First-principles data

Within r2SCAN+D3(BJ), GeAsSe (Pnna) (+1.5% biaxial strain in the (001) plane) is found to have a frequency of the lowest Γ-point optical mode (negative values denote imaginary frequencies) of 26.14 cm⁻¹.

Experiment gives unstrained LuTaO4 (M'-type fergusonite, P2/a, P2/c) an electronic permittivity of 4.18 (ceramic, 300 K, infrared reflectivity fit). Within DFT (r2SCAN), M'-lutetium tantalate (-1.2% biaxial strain in the (100) plane) is found to have a frequency of the lowest Γ-point optical mode (negative values denote imaginary frequencies) of 104.2 cm⁻¹, a mean clamped-ion dielectric constant of 4.436 and a long-wavelength index of refraction (isotropic average) of 2.106.

BaAl2SiSe6 (P1) (+2.4% biaxial strain in the (010) plane, other dimensions held) was studied in MACE-MPA-0 (machine-learned potential), where its frequency of the lowest Γ-point optical mode (negative values denote imaginary frequencies) equals 34.03 cm⁻¹.

Hf₂CuIr (Fm3̄m, No. 225) was studied in DFT-PBEsol, where its frequency of the lowest Γ-point optical mode (negative values denote imaginary frequencies) equals 74.51 cm⁻¹.

boron nitride (Fmm2, No. 42) (+6.75% shear strain between [001] and [100]) was studied in r2SCAN+rVV10, where its frequency of the lowest Γ-point optical mode (negative values denote imaginary frequencies) equals 765.9 cm⁻¹.

CsAuF5 (C2/m) was studied in PET-MAD-S 1.6 (machine-learned potential), where its frequency of the lowest Γ-point optical mode (negative values denote imaginary frequencies) equals 69.54 cm⁻¹.

Within DFT-PBEsol, SrCaAu2Al2 (P-3m1) is found to have a frequency of the lowest Γ-point optical mode (negative values denote imaginary frequencies) of 60.65 cm⁻¹.

cesium tetrafluoroaluminate (P4/mmm, No. 123) (on the lattice of RbAlF4) was studied in hybrid DFT (HSE06), where its frequency of the lowest Γ-point optical mode (negative values denote imaginary frequencies) equals 95.92 cm⁻¹.